Computed values

[PBE] monoclinic Au₂PbS₃ [Cc]: volume = 35.1 Å³/atom
[r2SCAN] FeSi-type RuSi: volume = 13.0 Å³/atom
[rev-vdW-DF2] hexagonal InScPI [P-6m2]: volume = 30.9 Å³/atom
[SevenNet-0 (machine-learned potential)] tetragonal BiAsO₄ [I-4]: volume = 25.0 Å³/atom; vs observed: BiAsO4 (P21/c): volume = 13.35 Å³/atom (diffraction)
[rSCAN] orthorhombic ordered TaAs₀.₅P₀.₅ [Imm2], (001)-plane biaxial strain: -1%: volume = 16.3 Å³/atom
[MACE-MPA-0 (machine-learned potential)] double perovskite Ba2MgWO6 [Fm-3m], -1.5% uniaxial strain along [001]: volume = 13.8 Å³/atom; vs observed: unstrained Ba2MgWO6 (Fm-3m): volume = 13.32 Å³/atom (diffraction)
[MACE-MPA-0 (machine-learned potential)] hexagonal V₄InC₃ [P6₃/mmc]: volume = 11.0 Å³/atom
[SevenNet-0 (machine-learned potential)] PtNi3Ge4 [Pmc21]: volume = 14.4 Å³/atom
[PBEsol] KNbO3 [Amm2]: volume = 12.8 Å³/atom; vs observed: volume = 12.94 Å³/atom (diffraction)
[r2SCAN+D3(BJ)] AlBNP [P-6m2]: volume = 15.6 Å³/atom
[Stillinger-Weber (force field)] tetragonal ordered ZnTe₀.₅Se₀.₅ [P-4m2]: volume = 25.6 Å³/atom
[LDA] SnPbSi4Ge6 [C222]: volume = 23.6 Å³/atom
[MACE-MPA-0 (machine-learned potential)] tetragonal Cd₄Sn₃Pb [I-42m]: volume = 27.7 Å³/atom
[r2SCAN] monoclinic ordered Al₀.₂₅In₀.₇₅N [Cm]: volume = 14.2 Å³/atom
[PBE] rhombohedral Cd₃Pb [R-3m]: volume = 25.5 Å³/atom
[r2SCAN] tetragonal ordered ZnS₀.₂₅Se₀.₇₅ [P4/mmm]: volume = 18.2 Å³/atom
[LDA] TiMo [C2/m], +0.75% uniaxial strain along [001]: volume = 15.2 Å³/atom
[PBEsol] rhombohedral Fe₆CuSn₄ [R-3m]: volume = 14.9 Å³/atom
[PBEsol] rhombohedral InGaPAs [R3m]: volume = 24.0 Å³/atom
[PBEsol] tetragonal Co₂IrPd₂Si₅ [P4mm], at a pressure of 6 GPa: volume = 12.0 Å³/atom
[r2SCAN] orthorhombic Pb₃ZrNb₂O₉ [Cmmm]: volume = 13.7 Å³/atom
[MACE-MPA-0 (machine-learned potential)] hexagonal LaPtIn [P-62m]: volume = 24.3 Å³/atom
[PET-OMAD-S (machine-learned potential)] LiAgS2 [Pnnm]: volume = 17.5 Å³/atom
[PET-MAD-S 1.6+D3(BJ) (machine-learned potential)] monoclinic CdSnO₂ [P2₁/m], at a pressure of 12 GPa: volume = 12.8 Å³/atom
[rev-vdW-DF2] hexagonal ordered W₀.₅Mo₀.₅Te₂ [P-6m2], (0001)-plane biaxial strain: -1.5%: volume = 25.1 Å³/atom
[rev-vdW-DF2] trigonal ordered WS₀.₇₅Se₁.₂₅ [P3m1]: volume = 19.8 Å³/atom
[LDA] tetragonal SrCaPb₂O₆ [I-42m]: volume = 13.9 Å³/atom
[PBEsol] trigonal Ag₂W₃O₉ [P-3m1]: volume = 12.4 Å³/atom
[PBEsol] orthorhombic TiVO₄ [Pmn2₁], (001)-plane biaxial strain: +1%: volume = 10.1 Å³/atom
[LDA] trigonal ordered Ga₀.₅Al₀.₅N [P3m1]: volume = 10.7 Å³/atom
[MACE-MPA-0 (machine-learned potential)] spinel Hf₃N₄: volume = 13.1 Å³/atom; vs observed: Hf3N4 (I-43d): volume = 10.75 Å³/atom (diffraction)
[PET-MAD-S 1.6 (machine-learned potential)] hexagonal InN [P6₃/mmc]: volume = 12.9 Å³/atom; vs observed: InN (P63mc): volume = 15.39 Å³/atom (diffraction)